Calculated properties

formula & symmetry & case & functional & remark & result & lab value \\
\hline
BaAuO2 & R-3m & (11-20) surface, 4.2 Å film & BEEF-vdW & doubtful: it includes the strain energy of another functional's geometry & surface energy σ 0.41 J/m² & - \\
titanium tantalum oxide (TiTaO4) & - & slab cut parallel to the (010) plane, with a thickness of about 11 Å, orientation given in the ordered crystal's own axes & PBEsol & - & average DOS within approximately ±0.2 eV of the Fermi level 0.545 states/eV per atom; DOS spin polarization near EF 89.25 %; largest atomic spin magnetic moment 0.547 Bohr magnetons & - \\
YC & C2/m & neutral H interstitial, 24-atom cell, C-rich & r2SCAN & - & defect formation enthalpy ΔHf -1.18 eV & - \\
intermetallic Mo3Cr(110) & No. 123 & 4.3 Å thick & PET-OMat-S (machine-learned potential) & - & surface energy σ 2.63 J/m² & - \\
HfAgGe2 & P4/nmm & - & r2SCAN & - & cell volume per atom 17.7 Å³/atom & - \\
Cd3ZnSe2Te2 & No. 38 & point defect Zn_i[0], 32-atom simulation cell & PBEsol & - & calculated largest energy gap near the Fermi level 0.231 eV; calculated energy separation between the highest filled and lowest empty states 0.231 eV & - \\
intermetallic AgInSn(110) & No. 216 & 9.3 Å thick & WC & doubtful & work function φ 4.09 eV & - \\
Ag2GeS3 & No. 36 & - & GAM & - & calculated largest energy gap near the Fermi level 1.070 eV; calculated energy separation between the highest filled and lowest empty states 1.070 eV & band gap = 1.98 eV (optical absorption edge) \\
Na2MgAlF7 weberite & - & point defect Cl_F (next to 1 Al), substitution level 1/28 & HSE06 & - & calculated largest energy gap near the Fermi level 7.505 eV; calculated energy separation between the highest filled and lowest empty states 7.505 eV & - \\
silver copper aluminum telluride (AgCuAl2Te4) & No. 121 & (100) surface plane, 15.2 Å thick & HSE06 & - & surface energy σ 0.73 J/m² & - \\
platinum selenide (PtSe2) & No. 166 & two-dimensional crystal, thickness 1 layer & HSE12s & - & electron affinity 4.21 eV & - \\
cadmium tin bromide (Cd2SnBr6) & No. 12 & two-dimensional crystal, thickness of 2 layers & PBEsol+D3 & - & IP 6.52 eV & - \\